DFT results

TASK run on WFe2Ni intermetallic (#123), P = 7.5 GPa finished: net magnetic moment μ = 0.53 μB/atom
r2SCAN+SOC run on B2 CoHf (#221), using the CoIn cell parameters finished: net magnetic moment μ = 0.49 μB/atom
rMS-RPBEl run on YCo4Ga (F-43m), -1% uniaxial strain along [001] finished: net magnetic moment μ = 0.75 μB/atom; vs experiment: unstrained YCo4Ga (alloy, P6/mmm): saturation moment per atom = 0.7167 μB (4 K, magnetisation to 9 T)
hybrid DFT (HSE06) run on CmPt2 (#227) finished: net magnetic moment μ = 2.37 μB/atom
DFT-PBEsol run on VRuPt2 intermetallic (#123) finished: net magnetic moment μ = 0.06 μB/atom
DFT (r2SCAN) run on rhombohedral BiFeO3 (#161), under biaxial strain of -1% in the (0001) plane finished: net magnetic moment μ = 0.00 μB/atom; vs experiment: BiFeO3 (perovskite): saturation moment per atom = 0.01 μB (in a saturating field, 5 K, weak ferromagnetism of canted antiferromagnet, epitaxial film, SQUID magnetometry)
DFT-PBEsol run on CrAlF6 (R-3) finished: net magnetic moment μ = 0.38 μB/atom
hybrid DFT (HSE06) run on lanthanum copper manganese germanide LaCuMnGe2 (#119) finished: net magnetic moment μ = 0.85 μB/atom
DFT-PBEsol run on magnesium chromium oxide MgCr2O5 (#63), using the MgV2O5 cell parameters finished: net magnetic moment μ = 0.50 μB/atom
r2SCAN+rVV10 run on CrTiSi3C5 (#156), under biaxial strain of +0.5% in the (0001) plane finished: net magnetic moment μ = 0.20 μB/atom
WC run on Mn2Pd3Cu intermetallic (#123) finished: net magnetic moment μ = 0.00 μB/atom
vdW-DF-cx run on K2CrOCl5 (#8) finished: net magnetic moment μ = 0.11 μB/atom
SCAN run on NiSiO3 (#148) finished: net magnetic moment μ = 0.40 μB/atom
DFT (r2SCAN) run on MnPb intermetallic (#198) finished: net magnetic moment μ = 1.98 μB/atom
DFT (r2SCAN) run on nickel zirconium fluoride NiZrF6 (#225), under biaxial strain of +0.75% in the (001) plane finished: net magnetic moment μ = 0.25 μB/atom
MS-PBEl run on titanium oxide TiO3 (#167), using the IrO3 cell parameters finished: net magnetic moment μ = 0.50 μB/atom
rVV10+SOC run on VPt2S3Se3 (#156) finished: net magnetic moment μ = 0.13 μB/atom
mBEEF run on TmBi2S4Br (#123) finished: net magnetic moment μ = 0.22 μB/atom
hybrid DFT (HSE06) run on KFeF6 (R-3m) finished: net magnetic moment μ = 0.38 μB/atom
GAM run on Sr2LaRuO6 (R-3) (remark: not the ground state) finished: net magnetic moment μ = 0.30 μB/atom
WC run on D019 Fe3Ga (P63/mmc), +1.6% biaxial strain in the (10-10) plane finished: net magnetic moment μ = 1.60 μB/atom
DFT (r2SCAN) run on MnIrCoGe (F-43m) finished: net magnetic moment μ = 1.26 μB/atom
r2SCAN+rVV10 run on Ba2MnTeO6 (Fm-3m), +1.5% biaxial strain in the (001) plane (remark: not the ground state) finished: net magnetic moment μ = 0.50 μB/atom
DFT-PBEsol run on manganese silicide MnSi2 (#181), using the VSi2 cell parameters finished: net magnetic moment μ = 0.33 μB/atom